* trigonal ZnRhF6 [P-3]: PBEsol density of electronic states g(E) within roughly 0.4 eV on either side of the Fermi level 0.645 states/eV per atom, near-EF spin polarization -38.32 %, largest local magnetic moment (spin contribution) 0.548 Bohr magnetons, relative energy E_rel (reference: R-3 ordering) 117.0 meV atom⁻¹
* cubic NbPt7 [Fm-3m]: PBEsol density of electronic states g(E) within roughly 0.2 eV on either side of the Fermi level 1.003 states/eV per atom
* tetragonal Ti5Fe4Ir [P4/mmm]: LDA+SOC density of electronic states g(E) within roughly 0.2 eV on either side of the Fermi level 0.727 states/eV per atom, largest local magnetic moment (spin contribution) 0.397 Bohr magnetons, maximum absolute site-resolved orbital moment m_orb 0.009 Bohr magnetons
* rhombohedral CaZn2Ga [R-3m]: HSE06 volume per atom 21.5 Å³ per atom
* rhombohedral WAl5 [R32]: MACE-MPA-0 (machine-learned potential) volume per atom 15.1 Å³ per atom
* orthorhombic In2B2NAs3 [Amm2], under 3 GPa: r2SCAN+D4 (remark: doubtful) density of electronic states g(E) within roughly 0.2 eV on either side of the Fermi level 0.426 states/eV per atom
* monoclinic Hg2Mg2S3Te [Cm]: PBEsol threshold energy for strong absorption (10 per micrometer) 1.939 eV, 589 nm reflectivity 24.60 %, refractive index n (λ = 589 nm) 2.850, extinction coefficient at 589 nm 0.545, refractive index n (λ = 193 nm) 2.165, extinction coefficient at 193 nm 1.752
* Sc2Ru4GaSn [P4/mmm]: PBEsol volume per atom 15.3 Å³ per atom
* rhombohedral MgCN2 [R-3m], -0.5% (11-20) biaxial strain: HSE06 lattice parameter c 14.02 Å, density 2.463 g cm⁻³, average distance from each atom to its closest neighbor 1.461 Å, minimum distance from Mg to its nearest neighbors 2.189 Å, longest Mg bond length in the first coordination shell 2.199 Å, perpendicular strain ε⊥ along the (11-20) normal 0.353 %; vs experiment: unstrained MgCN2 (R-3m): a = 3.273, c = 14.128 Å (powder X-ray diffraction)
* Na2TlSbO4 [I-42m]: HSE06 density 5.234 g cm⁻³, average distance from each atom to its closest neighbor 2.115 Å, cell parameter a 5.869 Å, lattice parameter c 8.035 Å, mean distance between the antimony site and the 4 closest atoms 1.888 Å
* trigonal Na2MnF6 [P-31m], opposite spins on successive (10-10) layers: GW (G0W0@r2SCAN) computed band-gap energy 7.16 eV
* monoclinic Ba2AcLaO4I2 [Pm], Amm2 chemical order, 71% hetero-pairs: MS0 computed band-gap energy 3.83 eV
* Cr7Ge [Pm-3], -1% biaxial strain in the (111) plane: HISS computed band-gap energy 0.00 eV
* MnCoC2 [Pm]: MS-B86bl heat of formation 0.49 eV atom⁻¹
* trigonal In5GaP3Sb3 [P3m1]: optPBE-vdW volume per atom 30.6 Å³ per atom
* orthorhombic Ti2NbNi3Cu3Al3 [Imm2], under 15 GPa: PBEsol volume per atom 12.0 Å³ per atom
* tetragonal BePb4S3Se2 [I4/mmm]: PBEsol volume per atom 25.3 Å³ per atom
* monoclinic AgBa2Fe2N3 [Cc]: PBEsol magnetization M 0.00 μB per atom
* tetragonal CsBaP [P4/nmm]: HSE06 computed band-gap energy 1.59 eV
* Zr7Rh6 [R-3m]: MACE-MPA-0 (machine-learned potential) C44 35.36 GPa, νH 0.339, longitudinal sound velocity vl (polycrystalline) 5.096 km s⁻¹, aggregate shear-wave velocity VS 2.514 km s⁻¹, elastic Debye temperature θD 317.9 K
* cubic WPt7 [Fm-3m]: PET-OMat-S (machine-learned potential) heat of formation -0.08 eV atom⁻¹
* tetragonal MgLuAg2 [P4/mmm]: r2SCAN+SOC (remark: doubtful: it includes the strain energy of another functional's geometry) heat of formation -0.25 eV atom⁻¹
* monoclinic Ir2AuCu21 [P2/m]: PET-OMat-S (machine-learned potential) lowest zone-center optical phonon frequency (negative if imaginary) 48.18 cm-1
* monoclinic TiMo3N4 [P2/m]: PBEsol volume per atom 9.7 Å³ per atom